Simulation summary

| compound | symmetry | system | theory | remark | heat of formation [eV atom⁻¹] | measured |
|---|---|---|---|---|---|---|
| In2AlAs3 | P-3m1 | - | r2SCAN | doubtful: it includes the strain energy of another functional's geometry | -0.18 | - |
| TiPd3Zn2 | P4/mmm | - | r2SCAN+D3(BJ)-ATM | - | -0.60 | - |
| K2RuBr6 | C2/m | - | r2SCAN+D3(BJ) | - | -1.33 | - |
| orthorhombic Ag3Sn | - | - | PET-MAD-S 1.6 (machine-learned potential) | - | 0.03 | formation enthalpy = -18.8 kJ/mol, or -0.0486 eV per atom (extrapolated from measurements at 327 to 427 K, at 298 K, by electromotive force measurements) |
| Hf9TaNb2O3 | P-3m1 | - | PBEsol | - | -1.07 | - |
| Sr4Zn2SbP3 | Cm | - | MACE-MPA-0 (machine-learned potential) | - | -0.89 | - |
| Ba5ZnIn2 | Pbam | - | r2SCAN+SOC | doubtful: it includes the strain energy of another functional's geometry | -0.33 | - |
| Ta4V4GaGe3 | P2/m | - | r2SCAN+SOC | - | -0.29 | - |
| NaFeH3 | P6_3/mmc | - | HSE06 | doubtful: it includes the strain energy of another functional's geometry | 0.02 | - |
| Cs2CuMnCl6 | I4/mmm | - | TM | doubtful: it includes the strain energy of another functional's geometry | -1.49 | - |
| Y2TiMnGa2B | Cm | - | HSE06 | - | -0.40 | - |
| Ag3GeTe4 | Pmn2_1 | - | r2SCAN | - | -0.08 | - |
| Pd7Pb8 | P2/m | - | LDA | doubtful: it includes the strain energy of another functional's geometry | -0.19 | - |
| MgZn6O7 | R3m | - | MACE-MPA-0 (machine-learned potential) | - | -1.74 | - |
| NiPt3TiSi3 | Cmm2 | - | HSE06 | doubtful: it includes the strain energy of another functional's geometry | -0.63 | - |
| Co4PtNi8 | C2/m | - | HSE06 | doubtful: it includes the strain energy of another functional's geometry | -0.13 | - |
| Ba3ReO6 | I4/m | - | PBEsol | - | -2.46 | - |
| FePtCu2 | P4mm | - | PBEsol | - | -0.03 | - |
| Ti2Au3 | P4/nmm | - | PBEsol | - | -0.48 | - |
| SnTe | Pnma | sheet, 1 layer | rVV10 | - | -0.12 | - |
| Hf2SnSe5Te | Cm | - | LDA | doubtful: it includes the strain energy of another functional's geometry | -0.89 | - |
| TiSnTaS6 | Cm | sheet, 1 layer | BEEF-vdW | doubtful: it includes the strain energy of another functional's geometry | -0.87 | - |
| ZnHgSe2 | Cm | - | PBEsol+D3 | - | -0.39 | - |
| KRhSe2 | P-3m1 | - | r2SCAN | - | -0.87 | - |
| La4Al3FeC4N4 | I-42m | - | rMS-RPBEl | doubtful: it includes the strain energy of another functional's geometry | -0.40 | - |
| BaCuGe3 | I4mm | - | r2SCAN+SOC | - | -0.37 | - |
| Sc6RhAs2 | P-62m | - | PBEsol | - | -0.89 | - |
| Y2IrNi | P2_1/m | - | TM | doubtful: it includes the strain energy of another functional's geometry | -0.53 | - |
| YRuSb2 | P4/nmm | - | SOGGA | doubtful: it includes the strain energy of another functional's geometry | -0.67 | - |
| Sn4BiTe5 | I4/m | - | BEEF-vdW | doubtful: it includes the strain energy of another functional's geometry | -0.22 | - |
| Mg4Rh5Ge | P4/mmm | - | BLYP | doubtful: it includes the strain energy of another functional's geometry | -0.54 | - |
| CrSb3Se4S4 | C2/m | - | r2SCAN+rVV10 | - | -0.39 | - |